Simulation summary

Compound; Space group; Method; Remark; Result; lab value
trigonal Tl3SbTeSe2; P3_1; r2SCAN+rVV10; -; bulk modulus 21 GPa; -
Sr2MgIrO6; I4/m; r2SCAN+rVV10; -; computed band gap 0.33 eV; -
triclinic InAlP2; P1; r2SCANh; -; formation energy -0.57 eV/atom; -
orthorhombic CsFeO2; Ima2; r2SCAN linear response; -; "magnon bandwidth by linear response 188 meV; Curie-Weiss temperature by linear response -1553 K; magnon speed by linear response 61.4 km/s"; -
monoclinic PbInHfF7; Cm; HSE06 hybrid DFT; -; computed band gap 4.35 eV; -
Zr5Sn3P; P63/mcm; DFT-LDA; -; volume 20.1 Å³/atom; -
orthorhombic AgP3H6; I2_12_12_1; r2SCAN meta-GGA; -; "density 2.03 g/cm³; energy above competing phases 34 meV/atom; cohesive energy 2.70 eV/atom"; -
cattierite (CoS2); -; HSE06 hybrid DFT; -; computed band gap 0.00 eV; band gap = 0 eV (a metal, no gap)
tetragonal Na3CaZnFe3O8; P-4; r2SCAN meta-GGA; the magnetic order is undecided; "largest atomic moment 3.58 μB; magnetisation 0.27 T; lead of parallel spins over the best other order -260 meV per magnetic atom"; -
KNaVF6; P4/nmm; r2SCAN meta-GGA; the magnetic order is undecided; "largest atomic moment 0.75 μB; magnetisation 0.08 T; lead of parallel spins over the best other order 0.0 meV per magnetic atom"; -
LiClO4·3H2O; P63mc; r2SCAN+rVV10; -; formation energy -0.94 eV/atom; formation enthalpy = -310.22 kcal/mol for LiClO4(H2O)3 (298 K)
triclinic S2O3F4; P-1; r2SCAN+D4; -; volume 14.2 Å³/atom; -
RbCoCl3; Pm-3m; r2SCAN+rVV10; -; magnetic moment 0.00 μB/atom; -
tetragonal HfGeSe; P4/nmm; DFT (PBE); -; magnetic moment 0.00 μB/atom; -
PdO2; P-3m1; vdW-DF-cx; -; volume 11.5 Å³/atom; -
monoclinic CsPb2GaO6; C2/m; r2SCAN+rVV10; -; volume 19.1 Å³/atom; -